Simulation summary

MACE-MPA-0 (machine-learned potential) predicts that Pr2Ti2O5S2 (space group I4/mmm) has a cell volume per atom of 16 Å³/atom.
MS2 gives trigonal GaAlPAs (space group No. 156) (+1.5% biaxial strain in the (0001) plane) a cell volume per atom of 22 Å³/atom.
PBEsol gives CsY2TlTe4 (space group P-6m2) (+1.2% biaxial strain in the (0001) plane) a cell volume per atom of 36 Å³/atom.
PET-MAD-S 1.6 (machine-learned potential) predicts that Cu2Ge2SSe3 (space group Cmmm) has a cell volume per atom of 18 Å³/atom.
r2SCAN gives CsCl-type TiRu (-1.5% uniaxial strain along [111]) a cell volume per atom of 14 Å³/atom. Experiment gives unstrained TiRu (Pm-3m) a volume of 14.47 Å³/atom (diffraction).
r2SCAN0 predicts that orthorhombic ZnSiSbAs (space group No. 24) has a cell volume per atom of 24 Å³/atom.
HSE06 predicts that CaCu3SiGe3O12 (space group R-3) has a cell volume per atom of 9 Å³/atom.
r2SCAN gives PdCuAuIn (space group Pmmm) a cell volume per atom of 16 Å³/atom.
MS-B86bl predicts that Ba3ZnP2O (space group P4/mmm) has a cell volume per atom of 32 Å³/atom.
MACE-MPA-0 (machine-learned potential) gives monoclinic CsRbAgBi (space group No. 11) a cell volume per atom of 43 Å³/atom.
LDA predicts that hexagonal ZnTe (space group No. 186) (+1% uniaxial strain along [11-20]) has a cell volume per atom of 28 Å³/atom. Experimentally, unstrained ZnTe (P63mc) has a volume of 27.59 Å³/atom (diffraction).
PBEsol predicts that SrMgO4 (space group C2) has a cell volume per atom of 12 Å³/atom.
r2SCAN gives Ti2Nb2CrN5 (space group R-3m) (R-3m order with 14% unlike pairs) a cell volume per atom of 10 Å³/atom.
PBEsol gives cubic Y<sub>6</sub>In<sub>2</sub>O (space group No. 225) a cell volume per atom of 24 Å³/atom.
PET-OMat-S (machine-learned potential) predicts that PtNiAl2 (space group Fm-3m) has a cell volume per atom of 13 Å³/atom.
rev-vdW-DF2 gives trigonal Mn<sub>2</sub>MoS<sub>4</sub>Se<sub>2</sub> (space group No. 156) a cell volume per atom of 18 Å³/atom.
PBEsol predicts that tetragonal NiAu<sub>8</sub> (space group No. 139) has a cell volume per atom of 16 Å³/atom.
r2SCAN gives InNbO4 (space group Cc) a cell volume per atom of 12 Å³/atom. As measured, InNbO4 (P2/c) has a volume of 11.96 Å³/atom (diffraction).
PET-OMAD-S (machine-learned potential) gives tetragonal Hf<sub>9</sub>Ni<sub>11</sub> (space group No. 87) (at 2 GPa) a cell volume per atom of 15 Å³/atom.
HSE06 gives Mo2C (space group Pbcn) a cell volume per atom of 12 Å³/atom.
SOGGA predicts that trigonal Hf<sub>6</sub>C (space group No. 162) has a cell volume per atom of 19 Å³/atom.
r2SCAN+D3(BJ) predicts that trigonal Zr<sub>2</sub>VS<sub>4</sub>Se<sub>2</sub> (space group No. 156) has a cell volume per atom of 22 Å³/atom.
HSE06 gives tetragonal Ti<sub>2</sub>Rh (space group No. 139) (at 7.5 GPa) a cell volume per atom of 14 Å³/atom.
r2SCAN predicts that Ca2In (space group P-62m) has a cell volume per atom of 33 Å³/atom. Experiment gives Ca2In (Pnma) a volume of 32.53 Å³/atom (diffraction).
PBEsol gives InAlNSb (space group P3m1) a cell volume per atom of 19 Å³/atom.
r2SCAN predicts that orthorhombic Mg<sub>2</sub>Zn<sub>3</sub>S<sub>2</sub>Se<sub>3</sub> (space group No. 44) (+1% biaxial strain in the (010) plane) has a cell volume per atom of 23 Å³/atom.
PBEsol predicts that orthorhombic Fe<sub>5</sub>Pt<sub>4</sub>Pd (space group No. 47) has a cell volume per atom of 13 Å³/atom.
r2SCAN gives orthorhombic TiNbCo<sub>3</sub>Al<sub>3</sub> (space group No. 25) (remark: doubtful) a cell volume per atom of 14 Å³/atom.
PBEsol gives trigonal MgHfN<sub>2</sub> (space group No. 156) (-1% biaxial strain in the (11-20) plane) a cell volume per atom of 12 Å³/atom.
HSE06 gives trigonal BiGaSO<sub>6</sub> (space group No. 149) a cell volume per atom of 11 Å³/atom.
EAM (force field) gives sigma-Ta2Al (space group P42/mnm) (+1.2% biaxial strain in the (001) plane) a cell volume per atom of 18 Å³/atom.
HSEsol gives PtZn7Ag (space group Fmm2) a cell volume per atom of 14 Å³/atom.